Calculated properties

D023 hafnium trialuminide; DFT (r2SCAN); crystallographic density D$_{x}$ 6.40 g/cc; formation energy ΔE$_{cp}$ relative to the most competing phases -53 meV atom⁻¹; cohesive energy (E$_{coh}$) 4.75 eV/atom; density of states at the Fermi level 0.27 per eV per atom; vs experiment: density 6.31 g/cm³ (X-ray)
Sc$_{6}$Ni$_{2}$Ru [I4/mcm, #140]; DFT (r2SCAN) (remark: the magnetic order is undecided); magnetization M 0.00 μ_B/atom
CsCl-type caesium iodide [Pm-3m, #221]; DFT (r2SCAN); magnetization M 0.00 μ_B/atom
Li$_{5}$PS$_{4}$Cl$_{2}$ [Amm2, #38]; r2SCAN+rVV10; mean atomic volume 18.2 A^3/atom
TeCl(20-1) slab [C2/m, #12]; r2SCAN+rVV10; surface formation energy 0.16 J/m²
KZrS$_{2}$F(011) slab [Pnma, #62]; r2SCAN+rVV10; surface formation energy 0.31 J/m²
MgB$_{9}$N [R-3m, #166]; DFT (r2SCAN); crystallographic density D$_{x}$ 2.60 g/cc; formation energy ΔE$_{cp}$ relative to the most competing phases -67 meV atom⁻¹; cohesive energy (E$_{coh}$) 6.09 eV/atom; vs experiment: density 2.57 g/cm³ (trigonal, X-ray density from lattice parameters)
ThCo$_{2}$H$_{6}$ [P6/mmm, #191]; DFT (r2SCAN); shear modulus μ 69 GPa; elastic modulus 175 GPa
Ti$_{3}$Ir$_{3}$Al$_{2}$ [R3m, #160]; DFT (r2SCAN); largest atomic magnetic moment 1.42 Bohr magnetons; μ$_{0M}$ 0.00 T; lowest energy among non-FM spin configurations, referenced to FM -8 meV per magnetic atom
HgP [R-3m, #166]; DFT (r2SCAN) (remark: with spin-orbit coupling); formation energy ΔE$_{cp}$ relative to the most competing phases 67 meV atom⁻¹
Ca$_{2}$NiOsO$_{6}$ [P2$_{1}$/c, #14]; DFT (r2SCAN); magnetization M 0.00 μ_B/atom; vs experiment: saturation moment per atom 0.048 μB (powder, 5 K, SQUID hysteresis loop to 5 T)
TlBi2F7 [P21/c]; hybrid DFT (HSE06); theoretical band gap E$_{g}$ 5.48 eV
Ca2Mn2C3 [C2/m]; DFT (r2SCAN); formation enthalpy -0.09 eV/atom
BaBi$_{2}$O$_{6}$ [P-31m, #162]; hybrid DFT (HSE06); theoretical band gap E$_{g}$ 2.82 eV; vs experiment: band gap 1.93 eV (PbSb2O6 type)
InAl$_{4}$Sb$_{5}$ [I-4, #82]; r2SCAN+rVV10; mean atomic volume 30.1 A^3/atom
Zn$_{2}$SnSiAs$_{4}$ [I-4, #82]; r2SCAN+rVV10; crystallographic density D$_{x}$ 5.20 g/cc; formation energy ΔE$_{cp}$ relative to the most competing phases 7 meV atom⁻¹; cohesive energy (E$_{coh}$) 3.24 eV/atom
CoHf$_{2}$N$_{2}$ [I4/mmm, #139]; DFT (r2SCAN); mean atomic volume 11.6 A^3/atom
NiTiF$_{6}$ [R-3, #148]; r2SCAN+U+rVV10; crystallographic density D$_{x}$ 3.83 g/cc; formation energy ΔE$_{cp}$ relative to the most competing phases -42 meV atom⁻¹
zinc monoxide (ZnO) [F-43m, #216]; hybrid DFT (HSE06); theoretical band gap E$_{g}$ 2.38 eV; vs experiment: band gap 3.27 eV (zinc blende)
Pd$_{2}$Ag$_{5}$Au$_{2}$ [P-1, #2]; DFT (r2SCAN); shear modulus μ 37 GPa; elastic modulus 100 GPa
ScCuAl(211) slab [Amm2, #38]; DFT (r2SCAN); surface formation energy 1.59 J/m²
Na$_{13}$Pb$_{2}$ [P-1, #2]; DFT (r2SCAN); mean atomic volume 32.7 A^3/atom
ε-Cu$_{3}$Sn [Pmmn, #59]; DFT (r2SCAN); shear modulus μ 45 GPa; elastic modulus 121 GPa; vs experiment: shear modulus 41.69 GPa (293 K, from Young's modulus and Poisson's ratio measured in compression), Young's modulus 123.2 GPa (ultrasonic pulse-echo)
FeSiB [Pnnm, #58]; DFT (r2SCAN); crystallographic density D$_{x}$ 4.83 g/cc; formation energy ΔE$_{cp}$ relative to the most competing phases 276 meV atom⁻¹; cohesive energy (E$_{coh}$) 5.13 eV/atom; density of states at the Fermi level 0.08 per eV per atom